Crystal  Space group  Case  experiment  Method  Remark  Result
BiSb3Te6  No. 6  -  BiSb3Te6 (alloy, R-3m): band gap 0.17 eV (FTIR absorption edge)  r²SCAN+D4  -  theoretical energy gap 0.15 eV
GeSnS2Se2  -  2D sheet  -  GLLB-SC  doubtful  average electron effective mass 0.40 m₀
Rh  Fm-3m  -  C44 184 GPa (single crystal), Poisson's ratio 0.27, longitudinal speed of sound 6194 m/s (fcc), transverse speed of sound 3470 m/s, Debye temperature 480 K (low-temperature value)  r2SCAN  -  C44 198.4 GPa; Poisson's ratio (Voigt–Reuss–Hill average) 0.257; polycrystalline longitudinal sound velocity 6.346 km/s; vt (polycrystal) 3.629 km/s; θD from elastic constants 501.5 K
MgZrO3  No. 8  -3.6% equibiaxial strain in (001), other strain components zero  -  r2SCAN  doubtful  average electron effective mass 1.37 m₀
Li2GaAlO4  No. 7  +1% equibiaxial strain in (001)  -  PBEsol  -  theoretical direct band gap 4.025 eV
Zn2VAsO7  C2/m  C2/m order with 100% unlike pairs  -  r2SCAN  doubtful: it includes the strain energy of another functional's geometry  formation energy per atom -1.87 eV atom⁻¹
NiAgPt2  No. 123  in the NiAgCu2 lattice  -  LDA  doubtful  ⟨vF⟩ 3.384 10⁵ m/s
NbNBr  No. 156  -  -  rev-vdW-DF2  -  electronic density of states near the Fermi level (within about 0.2 eV) 1.149 states/eV per atom
TiTaVSi6  No. 3  uniaxial [010] strain of +2%  -  r2SCAN  -  a 4.650 Å; unit-cell edge length b 6.609 Å; unit-cell parameter c 4.675 Å; ρ 5.965 g/cm3; ⟨dNN⟩ 2.549 Å; d_min(Ta–first shell) 2.619 Å
hexagonal close-packed Ni  -  -  -  CHGNet 0.3.0 (machine-learned potential)  without LO-TO splitting  maximum zone-center phonon frequency (no LO-TO splitting) 290 cm⁻¹
HgMnTe2  No. 160  in the CdMnTe2 lattice  -  PBEsol  doubtful  electronic density of states near the Fermi level (within about 0.2 eV) 0.094 states/eV per atom; electron spin polarization in an energy window around EF -6.38 %
Nd2Ni5B4  No. 12  -  volume 12.45 Å³/atom (diffraction)  PBE  -  volume 12.5 Å^3/atom
Hg2MoO4  I4/mmm  -  -  r2SCAN  -  theoretical energy gap 0.00 eV
K4SrSe2F2  No. 123  uniaxial [001] strain of +2.4%  -  PBE+D3(BJ)  -  theoretical energy gap 1.27 eV
Ge6O  P-31c  -  -  WC  -  electronic density of states near the Fermi level (within about 0.4 eV) 0.417 states/eV per atom
spinel MgRh2O4  Fd-3m  -  -  B3LYP  -  theoretical direct band gap 3.443 eV